DFT results

orthorhombic MoGeSi (Pmc2₁) was studied in PBEsol, where its lattice constant a equals 3.377 Å, its b equals 8.453 Å, its c equals 6.187 Å, its mass density equals 7.395 g/cm^3 and its average nearest-neighbor distance equals 2.522 Å.

monoclinic arsenic triselenide (C2/m) (+3% biaxial strain parallel to (100)) was studied in MACE-MPA-0+D3(BJ) (machine-learned potential), where its atomic volume equals 25 Å³/atom. In experiments on unstrained As2Se3 (C2/m), the volume is 23.13 Å³/atom (diffraction).

Within PBEsol, wurtzite cadmium sulfide (-0.75% biaxial strain parallel to (0001)) is found to have a calculated direct gap Eg,dir of 0.960 eV. Experiment gives unstrained CdS (P63mc) a band gap of 2.53 eV (298 K).

Within HSE06@PBE, tetragonal Ba₂SrPbHf₄O₁₂ (I4/mmm) (uniaxial [100] strain of -2.4%, laterally clamped) is found to have a calculated band-gap energy of 5.4 eV.

Within LDA, orthorhombic Hf₂MoN₃ (Immm) is found to have a calculated band-gap energy of 0.0 eV.

trigonal SnSbCl (P3m1) was studied in PBE+D3(BJ) (remark: doubtful), where its DOS near EF (about ±0.2 eV) equals 0.237 states/eV per atom.

SnSiS4 (I-4) was studied in PBEsol, where its me* equals 0.41 mₑ.

tetragonal BaCuCoAs₂ (I-4m2) (-3% biaxial strain parallel to (001)) was studied in PBE, where its strain perpendicular to the (001) plane equals 4.470 %.

La3AgGeS7 (P63) was studied in MACE-MPA-0 (machine-learned potential), where its formation energy from the elements equals -1.5 eV/atom.

Within r²SCAN+D3(BJ), orthorhombic ordered NbS₁.₅Te₀.₅ (Pmn2₁) is found to have a formation energy from the elements of -1.1 eV/atom.

tetragonal La₂Bi (I4/mmm) (+1.5% biaxial strain parallel to (001)) was studied in LDA, where its calculated band-gap energy equals 0.0 eV.

tetragonal Rh₂Cu (I4/mcm) was studied in PET-OMat-S (machine-learned potential), where its formation energy from the elements equals 0.3 eV/atom.